DFT results

[PBEsol] orthorhombic SrV10O15 (Cmce, no. 64), uniaxial [010] strain of +1%: calculated Eg = 0.00 eV
[BEEF-vdW] InSnCu2 (P-3m1), P-3m1 order with 50% unlike pairs: DOS near EF (about ±0.4 eV) = 0.345 states/eV per atom
[HSE06+D3] triclinic C24H18N6 (P-1, no. 2), P = 1 GPa: unit-cell edge length a = 6.619 angstrom, lattice parameter b = 8.248 angstrom, lattice parameter c = 9.430 angstrom, ρ_calc = 1.471 g/cm³, nearest-neighbor distance averaged over all atoms = 1.152 angstrom, min. H–1NN distance = 1.019 angstrom; vs observed: C24H18N6 (P-1): a = 6.899, b = 8.655, c = 9.67 Å (single crystal, 298 K, single-crystal X-ray diffraction, on the paper's own axes)
[r²SCAN] Ba2ZnAsSb (Cmc21) (remark: doubtful: the gap is so narrow that the bands may be inverted): mh* (harmonic average over directions) = 0.229 m₀
[DSH] Sr2AuAsO6 (C2/m), +1.5% biaxial strain in the (010) plane: calculated Eg = 4.29 eV
[PBEsol] Ti5In3 (Cmmm): Debye temperature (elastic) = 334.9 K
[PBEsol] fergusonite gadolinium niobate, (001) biaxial strain, ε = +2%: average volume per atom = 12.7 Å³/atom
[HSE06] cubic Pb2FeNbO6 (Fm-3m, no. 225), uniaxial [110] strain of +2.4% (remark: not the ground state): average volume per atom = 12.8 Å³/atom
[r²SCAN] cubic MoCr4Al (F-43m, no. 216): polycrystalline Poisson's ratio ν (Hill average) = 0.306, vL (polycrystal) = 7.266 km/s, vt (polycrystal) = 3.839 km/s, Debye temperature (elastic) = 548.2 K
[PBEsol] rhombohedral tin carbide (R3m, no. 160): average volume per atom = 15.9 Å³/atom
[GLLB-SC] monoclinic Al2TeS4 (C2/m, no. 12), strained +3% in shear between [010] and [100]: calculated Eg = 2.75 eV
[r²SCAN] tetragonal Pb6CdSe7 (I4/mmm, no. 139): mh* (harmonic average over directions) = 0.211 m₀
[PET-OMat-S (machine-learned potential)] Pb2SnZnSe4 (Pm): average volume per atom = 33.4 Å³/atom
[r²SCAN] orthorhombic La2AlSi (Amm2, no. 38), (010) biaxial strain, ε = -3%: unit-cell edge length a = 6.744 angstrom, lattice parameter b = 4.763 angstrom, lattice parameter c = 13.18 angstrom, ρ_calc = 5.223 g/cm³, nearest-neighbor distance averaged over all atoms = 2.849 angstrom, min. Al–1NN distance = 2.574 angstrom
[HSE06+D3(BJ)] monoclinic C3H6S (P21/c, no. 14), P = 3 GPa: calculated Eg = 2.69 eV
[PBEsol] hexagonal HfMnC (P-62m, no. 189), (0001) biaxial strain, ε = -0.8%: average volume per atom = 10.8 Å³/atom